Computed values

Formula  Space group  Case  lab value  Functional  Remark  Result
Tl₄Ta₂S₁₁  P1̄, No. 2  -  volume = 25.74 Å³/atom (diffraction)  revPBE+D3  D3 may have made this false; it relaxed far from the starting structure  volume per atom 27.8 Å³/atom
L21 Ni₂ZrAl  -  -  -  LDA  -  volume per atom 13.5 Å³/atom
beta-HfB₂O₅  -  -  -  r2SCANh  -  elastic stiffness c33 472 GPa; elastic stiffness c44 163 GPa; elastic stiffness c66 137 GPa
akimotoite (MgSiO3)  R-3  -  volume = 8.75 Å³/atom (diffraction)  AM05  -  volume per atom 8.9 Å³/atom
orthoferrite SmFeO₃  -  cell and ions relaxed in r2SCAN+U  optical gap = 2.06 eV  TASK  4f levels left out  calculated electronic band gap 2.44 eV
rock-salt rubidium hydride  Fm3̄m, No. 225  -  volume = 27.50 Å³/atom (diffraction)  r2SCANh  -  volume per atom 27.1 Å³/atom
cesium manganese bromide (CsMnBr₃)  P6₃/mmc, No. 194  -  a = 7.618, c = 6.519 Å (powder X-ray diffraction)  LDA  -  a-axis lattice constant 7.334 Å; c-axis lattice parameter 6.141 Å
delafossite CuGaO2  R-3m  -  highest zone-centre phonon = 729 cm⁻¹ (rhombohedral delafossite, Raman spectroscopy)  PBEsol  without LO-TO splitting  highest-frequency Γ mode without LO–TO splitting 705 cm-1
silicon (Si)  -  -  bulk modulus = 99 GPa (experimental reference value)  LAK  -  bulk modulus B 97 GPa
ferberite (iron tungstate)  P2/c, No. 13  -  -  vdW-DF-cx  -  calculated electronic band gap 0.00 eV
3C-silicon carbide  F4̄3m, No. 216  -  zone-centre TO phonon = 795 cm⁻¹ (zincblende, Raman)  RPBE  -  TO phonon wavenumber at the Brillouin zone centre 766 cm-1
AuCu3-type YPt₃  -  -  formation enthalpy = -347.6 kJ/mol (direct synthesis calorimetry)  revTPSS  -  formation energy per atom -0.95 eV/atom
BaFe₂Se₃  Pnma, No. 62  -  Debye temperature = 205 K (orthorhombic, double chains of edge-sharing FeSe4 tetrahedra, single crystal, calorimetric, heat capacity)  r2SCAN+rVV10  -  longitudinal sound velocity 3.51 km/s; speed of sound (shear) 1.93 km/s; θ_D 218 K
Th7Rh3  P63mc  -  -  LAK  -  total magnetic moment per atom 0.10 μ_B/atom
KBOC (K₃B₆O₁₀Cl)  R3m, No. 160  at the r2SCAN geometry  -  DD-RSH-CAM  -  calculated E_g^dir 9.35 eV
PbCu₂O₂  C2/c, No. 15  -  volume = 15.08 Å³/atom (diffraction)  r2SCAN+D3  -  volume per atom 14.6 Å³/atom
FeSi-type RuGe  -  -  -  PET-MAD (a learned potential that was trained on r2SCAN), at its own relaxed structure and not DFT's  -  volume per atom 14.4 Å³/atom
B11 TiAg  P4/nmm  -  a = 2.903 Å  optB86b-vdW  -  a-axis lattice constant 2.892 Å; c-axis lattice parameter 8.104 Å
BaTiSi3O9  P-6c2  -  -  rev-vdW-DF2  -  calculated electronic band gap 3.22 eV
Cs₂KMnF₆  Fm3̄m, No. 225  -  -  r2SCAN+D4  -  Mn spin moment 3.26 μ_B
Mg2Si  Fm-3m  -  electronic permittivity = 13.3  r2SCAN  -  high-frequency dielectric constant 12.8
layered LiVO₂  R3̄m, No. 166  -  -  BLYP  -  V spin moment 1.29 μ_B
LiCrGe2O6  P21/c  -  -  PET-OMat, Reuss's bound at 300 K, on a structure that the potential relaxed and DFT didn't  -  bulk modulus B 90 GPa
antimony selenoiodide (SbSeI)  Pnma, No. 62  -  volume = 31.15 Å³/atom (diffraction)  PBE0  -  volume per atom 34.6 Å³/atom